DFT results

PBE+D3(BJ) run on ordered In₀.₅Al₀.₅Sb [#160] finished: calculated band gap = 0.51 eV
PET-OMAD-S (machine-learned potential) run on MoN₆W₅ [#25], +2.25% shear strain between [010] and [001] finished: energy relative to the unstrained cell = 1.539 meV/atom, shear stress = 1.986 GPa
GGA-PBE run on MgMnO2 [R-3m] (remark: not the ground state) finished: magnetic moment = 1.25 μB/atom
PET-OMat-S (machine-learned potential) run on PtSn4 [Ccce] finished: volume = 24.8 Å³/atom [measured: volume = 23.39 Å³/atom (diffraction)]
GGA-PBE run on HIMn [#194] (remark: doubtful) finished: density of states within about 0.2 eV of the Fermi level = 0.217 states/eV per atom, spin polarisation near the Fermi level = -41.17 %
GGA-PBEsol run on As₃Ga₇P₄ [#146], +1% biaxial strain in the (0001) plane, other dimensions held (remark: without LO-TO splitting) finished: highest zone-center phonon = 361 cm-1
GGA-PBE run on Cu₂Fe₄Nd₂P₅ [#139] finished: volume = 14.8 Å³/atom
SevenNet-0 (machine-learned potential) run on Ge₃PdPt₃Si [#6] finished: lowest optical phonon at the zone centre (negative if imaginary) = 17.61 cm⁻¹
MACE-MPA-0 (machine-learned potential) run on N₃Nb₂Ti [#71] finished: volume = 10.5 Å³/atom
GGA-PBEsol run on B₂NSb [#164] (remark: doubtful: it includes the strain energy of another functional's geometry) finished: formation energy = 0.39 eV/atom
WC+SOC run on Ge₃Na [#221] (remark: doubtful) finished: mean Fermi velocity = 7.228 10⁵ m/s
WC run on hafnium(IV) telluride, two-dimensional (2D) nanosheet finished: density of states within about 0.2 eV of the Fermi level = 0.298 states/eV per atom
HSE06 run on AlAsIn₂Sb₂ [#156], +3% biaxial strain in the (0001) plane, other dimensions held (remark: doubtful: the gap is so narrow that the bands may be crossed or inverted) finished: calculated band gap = 0.07 eV
rSCAN run on wurtzite InSb [P63mc] finished: volume = 35.3 Å³/atom [measured: InSb (F-43m): volume = 34.12 Å³/atom (diffraction)]
PET-OMAD-S (machine-learned potential) run on Mg₃PSb [#25] finished: shear modulus (Hill average) = 21.93 GPa, Young's modulus (Hill average) = 56.32 GPa
MACE-MPA-0 (machine-learned potential) run on Hf₂O₇SSi₂ [#8] finished: bulk modulus = 112 GPa
GGA-PBE run on AlInSiGeO7 [P1] finished: formation energy = -2.20 eV/atom
PET-OMAD-S (machine-learned potential) run on dipotassium trisulfide [#36], +3% biaxial strain in the (001) plane finished: volume = 27.2 Å³/atom [measured: unstrained K2S3 (Cmc21): volume = 27.08 Å³/atom (diffraction)]
GGA-PBE run on CaO₆PbTi₂ [#123] (remark: doubtful: the result may have an error that comes from the set-up or the analysis) finished: electron effective mass = 0.63 m_e
GW (G0W0 from PBE) run on rock-salt MgS [Fm-3m], +2.25% biaxial strain in the (111) plane, other dimensions held finished: calculated band gap = 4.01 eV
HSE06@PBE run on 8H-SiC [P63mc], -1.5% biaxial strain in the (0001) plane finished: calculated smallest direct gap = 3.888 eV [measured: unstrained SiC (3C, F-43m): smallest direct gap = 6.0 eV (298 K)]
MACE-MPA-0 (machine-learned potential) run on Sn3GeSi2N8 [Pm], +2% biaxial strain in the (100) plane finished: energy relative to the unstrained cell = 7.272 meV/atom, mean in-plane stress, positive in tension = 4.188 GPa
PBE+D3(BJ) run on ordered Sn₀.₅Ge₂.₅N₄ [#166], -2.4% biaxial strain in the (11-20) plane, other dimensions held finished: calculated band gap = 1.72 eV
LDA run on BrGaMnSe₂ [#10] (remark: not the ground state) finished: magnetic moment = 0.94 μB/atom